Computed values

HgTe (space group F-43m) by PBE+D3(BJ) → average volume per atom 35.6 Å3/atom [lab value: volume = 34.01 Å³/atom (diffraction)]
WCo2Ag (space group P4/mmm) by PBEsol → average volume per atom 12.8 Å3/atom